Y2In (space group P63/mmc)
functional: r2SCAN
density: 5.70 g/cm³
energy above competing phases: -2 meV/atom
cohesive energy: 4.04 eV/atom
states at Fermi level: 0.82 per eV per atom

InSbSi2Te6 (space group R3, No. 146), neutral antimony vacancy defect (VSb)
functional: r2SCAN+rVV10
change of the net moment by a vacancy: 0.00 μB

PdTl2 (space group I4/mcm), (101) surface
functional: r2SCAN
surface energy: 0.53 J/m²

EuNb8O14 (space group Pbam, No. 55)
functional: r2SCAN
density: 6.58 g/cm³
energy above competing phases: -23 meV/atom
cohesive energy: 6.82 eV/atom
states at Fermi level: 0.18 per eV per atom

Ba2OTe (space group P4/nmm, No. 129)
functional: HSE06
calculated least direct gap: 2.61 eV
measured: band gap = 2.93 eV (single crystal, optical absorption edge)

TiTa2Mo (space group F-43m), (210) surface
functional: r2SCAN
work function: 4.00 eV

Pr3GaO6 (space group Cmc21), (110) surface
functional: r2SCAN+rVV10
remark: 4f levels left out
ionization potential: 5.08 eV

SrZnSe2 (space group P-4m2, No. 115)
functional: G0W0 with spin-orbit coupling
calculated band gap: 2.50 eV